crystal & symmetry & system & functional & remark & result & experimental value \\
\hline
cubic LaO₂ & Fm3̄m, no. 225 & - & PBEsol & - & electronic density of states near the Fermi level (within about 0.2 eV) 1.787 states/eV per atom; average electron speed at the Fermi level 1.738 10⁵ m/s & - \\
orthorhombic Pt₃Ag₂IrMo₂ & Pmm2, no. 25 & -3% [001] uniaxial strain & HSE06 & - & calculated band gap 0.0 eV & - \\
PdAuP2 & P-3m1 & at 2 GPa & PBEsol & - & electronic density of states near the Fermi level (within about 0.2 eV) 0.442 states/eV per atom; average electron speed at the Fermi level 6.107 10⁵ m/s; C11 173.2 GPa; C12 144.6 GPa; C13 115.2 GPa; C33 279.5 GPa & - \\
orthorhombic Ga₃Hf₂Si & Fddd, no. 70 & - & SevenNet-0 (machine-learned potential) & without LO-TO splitting & highest optical phonon frequency at Γ 216 cm^-1 & - \\
C12H8Br2AuN4 & P-1 & - & LDA & doubtful: it includes the strain energy of another functional's geometry & ΔHf 0.0 eV/atom & - \\
Ti2Co3Ga & R-3m & on the lattice of Sc2Co3Ga & BEEF-vdW & - & electronic density of states near the Fermi level (within about 0.2 eV) 1.050 states/eV per atom & - \\
beta-Pt₃Nb & - & - & HSE03 & - & calculated band gap 0.0 eV & - \\
rhombohedral MoNiCo₂O₆ & R3, no. 146 & - & optB88-vdW & - & max. atomic spin moment ms 2.038 μ_B & - \\
trigonal GaGeS₃ & P3̄1m, no. 162 & - & PET-OMAD-S+D3(BJ) (machine-learned potential) & - & ΔHf -0.5 eV/atom & - \\
orthorhombic Co₃PdB₂ & Fmm2, no. 42 & - & PBEsol & - & ΔHf -0.1 eV/atom & - \\
In5Ga3Se8 & P3m1 & - & LAK & - & calculated band gap 1.2 eV & - \\
α-NbO2 & I41/a & at 3 GPa & PBEsol & - & V/N 11 Å³ per atom & NbO2 (I41/a) at ambient pressure: volume 11.68 Å³/atom (diffraction) \\
monoclinic MoLi₂Na₂O₄ & C2/m, no. 12 & - & N12 & - & total magnetic moment per atom 0.2 μ_B/atom & - \\
monoclinic V₂Ti₃N₄ & C2/m, no. 12 & - & HSE06 & doubtful: it includes the strain energy of another functional's geometry & ΔHf -1.6 eV/atom & - \\
AlBN2 & C2/m & - & LDA & - & calculated smallest direct gap 3.120 eV & - \\
monoclinic CuPdCa₃ & P2₁/m, no. 11 & - & PBEsol & - & V/N 25 Å³ per atom & - \\
monoclinic C₈H₁₈N₂Te₄ & C2/m, no. 12 & under 0.5 GPa & r²SCAN+D3(BJ) & - & lowest q = 0 optical phonon frequency ν_opt (minus sign if imaginary) -48.54 cm^-1 & - \\
rhombohedral indium(III) hydride & R3̄c, no. 167 & under 10 GPa & PBEsol & - & electronic density of states near the Fermi level (within about 0.2 eV) 0.035 states/eV per atom & - \\
rhombohedral Mn₆NO & R3̄, no. 148 & - & PBEsol & not the ground state; doubtful & ΔHf -0.3 eV/atom & - \\
tetragonal RuNb₃ & P4/mmm, no. 123 & - & r2SCAN & - & electronic density of states near the Fermi level (within about 0.2 eV) 0.512 states/eV per atom; average electron speed at the Fermi level 5.817 10⁵ m/s & - \\
orthorhombic Ge₄H₁₁NO₂Te & Pmn2₁, no. 31 & - & rev-vdW-DF2 & - & calculated band gap 2.5 eV & - \\
tetragonal W₂V₅Ti & I4/mmm, no. 139 & - & MACE-MPA-0 (machine-learned potential) & - & bulk modulus 203 GPa & - \\
orthorhombic Ni₄Hf₃Ge₄ & Immm, no. 71 & - & r2SCAN & - & electronic density of states near the Fermi level (within about 0.4 eV) 0.373 states/eV per atom & - \\
triclinic GaAl₅N₅As & P1, no. 1 & +2.4% biaxial strain parallel to (001), zero out-of-plane strain & PBEsol & - & orientationally averaged effective hole mass (harmonic average) 0.722 m0; total energy per atom referenced to zero strain 15.84 meV atom⁻¹; average in-plane stress (tensile positive) 8.272 GPa & - \\